First-principles data

Compound  Space group  System  Functional  Remark  Result  measured
pyrochlore Ca2Nb2O7  -  Nb-site Cu, sublattice concentration 1/8  r²SCAN  -  unit-cell parameter a 10.37 Å; avg. dopant–NN distance (6 neighbors) 1.920 Å; atomic volume change ΔΩ/Ω_0 -1.924 %  -
MgO3Si  Cm  -  GGA-PBEsol  -  mean atomic volume 10 A^3/atom  MgO3Si (Pbca): volume 10.41 Å³/atom (diffraction)
AsCoTe  P2_13  As-site S, sublattice concentration 1/16  r²SCAN  -  substitution energy 0.0 eV  -
cinnabar-type HgSe  -  Hg-site B, B doping level: 8.33%  LMBJ  -  computed energy gap between occupied and unoccupied states 0.000 eV  -
AlLa2Mg  Fm-3m  -  r2SCAN+SOC  -  DOS within ~0.2 eV of E_F 0.763 states/eV per atom; average band velocity magnitude at E_F 2.621 10⁵ m/s  -
BaHfS3  Cmmm  S-site I (6-fold site), sublattice concentration 1/18  MACE-MPA-0+D3(BJ) (machine-learned potential)  -  substitution energy 0.7 eV  -
YC  C2/m  (010) surface, 5.2 Å film  GGA-PBEsol  -  DOS within ~0.2 eV of E_F 0.701 states/eV per atom  -
ordered InP0.5Sb0.5(010)  P2_1/m  11.0-Å-thick slab  GGA-PBEsol  -  WF 4.2 eV  -
hexagonal GaTe  -  Ga-site Ag, sublattice concentration 1/16  HSE06+D3(BJ)  -  computed maximum gap around the Fermi energy 0.292 eV; computed energy gap between occupied and unoccupied states 0.292 eV  GaTe (P63/mmc): smallest direct gap 1.45 eV (film, optical transmission)
BiFS(11-20)  P6_3mc  4.0-Å-thick slab  HSE  -  average distance from each atom to its closest neighbor 2.226 Å; geometric slab thickness excluding atomic radii 2.029 Å; separation of the closest pair of atoms 2.077 Å  -
HfZrTi2As2  I4mm  (100) surface, 3.7 Å film  GGA-PBEsol  -  computed bandgap energy 0.0 eV  -
Cs4Cl3Br  I4/mmm  (100) surface, 3.5 Å film  PBEsol+D3  -  electron affinity (EA) 1.0 eV  -
Br4Cs2Mg  I4/mmm  -  MACE-MPA-0+D3(BJ) (machine-learned potential)  -  mean atomic volume 37 A^3/atom  -
Cl6InNiRb  P312  neutral native In interstitial, 27 atoms/cell  SCAN+rVV10  -  net magnetic moment of the simulation cell (spin only) 5 Bohr magnetons; maximum spin magnetic moment on a single atom 1.437 Bohr magnetons  -
O2TeU2(101)  I4/mmm  11.1-Å-thick slab  PBEsol+SOC  doubtful  DOS within ~0.2 eV of E_F 1.792 states/eV per atom  -
Li2O3Pb(010)  C2/c  4.6-Å-thick slab  DFT-LDA  doubtful: it includes the strain energy of another functional's geometry  surface energy σ 1.9 J/m^2  -
CMo2Ta(11-20)  P6_3/mmc  4.5-Å-thick slab  HSE03  -  WF 3.9 eV  -
MgMnF4  P21/c  Cl substituting for F (next to 1 Mg and 2 Mn), 1 in 24  GGA-PBEsol  -  net magnetic moment of the simulation cell (spin only) 0.000 Bohr magnetons; maximum spin magnetic moment on a single atom 4.333 Bohr magnetons  -
Cd2Pb5Se2Te5  Cm  Te-site Sb (site 4 of 5), sublattice concentration 1/15  DFT-LDA  doubtful  net magnetic moment of the simulation cell (spin only) 0.018 Bohr magnetons; maximum spin magnetic moment on a single atom 0.002 Bohr magnetons  -
CrTi2  I4/mmm  -  GGA-PBEsol  -  DOS within ~0.2 eV of E_F 1.747 states/eV per atom; average band velocity magnitude at E_F 2.435 10⁵ m/s  -
KTaO3  Pm-3m  W substituting for Ta, 1 in 8  r²SCAN  -  computed maximum gap around the Fermi energy 2.133 eV; computed energy gap between occupied and unoccupied states 0.000 eV  undoped KTaO3 (Pm-3m): band gap 3.4 eV
MoPt4  C2/m  Pt-site Ni, sublattice concentration 1/24  r²SCAN  -  substitution energy 0.2 eV  -
CrMoV2  Fm-3m  Mo-site Mn, sublattice concentration 1/8  GGA-PBEsol  -  substitution energy -0.4 eV  -
I6PdRb2  I4/m  -  SevenNet-0 (machine-learned potential)  doubtful  elastic constant C44 2.47 GPa; Poisson's ratio (Hill) 0.395; longitudinal sound speed in the polycrystalline material 1.618 km/s; transverse sound velocity v_t of the polycrystalline aggregate 0.675 km/s; Debye temperature from elastic wave velocities 65.53 K  -
Ge3MoPd2  Pmc2_1  neutral Mo on the Pd site (5-fold site), 24-atom host supercell, chemical potentials taken from the elemental phases  PET-MAD-S 1.6 (machine-learned potential)  -  E_f 1.9 eV  -
Al3Ge2NiRu4  C2/m  -  HSE  -  computed bandgap energy 0.0 eV  -
CoO6Sc2Sn  R3  neutral Sc on the Co site, 40 atoms/cell  r²SCAN  -  computed maximum gap around the Fermi energy 1.012 eV; computed energy gap between occupied and unoccupied states 0.000 eV  -
perovskite FeO3Y(100)  -  8.3-Å-thick slab  r²SCAN  doubtful  WF 4.3 eV  -
Ga6P5Sb  Cm  -  r2SCAN+rVV10  doubtful  average electron effective mass 0.27 m0  -
TiAu2  I4/mmm  -  HISS  -  DOS within ~0.4 eV of E_F 0.244 states/eV per atom; DOS spin polarization near E_F 3.07 %; maximum spin magnetic moment on a single atom 0.930 Bohr magnetons  -
CuGaMg2S4  I-42m  S-site As, sublattice concentration 1/16  HSE  doubtful: the cell isn't fully relaxed  computed maximum gap around the Fermi energy 1.306 eV; computed energy gap between occupied and unoccupied states 0.606 eV; net magnetic moment of the simulation cell (spin only) 1 Bohr magnetons; maximum spin magnetic moment on a single atom 0.262 Bohr magnetons  -
Ge2Sn2Sr  P-3m1  -  PET-MAD-S 1.6 (machine-learned potential)  -  ΔE_f -0.3 eV/atom  -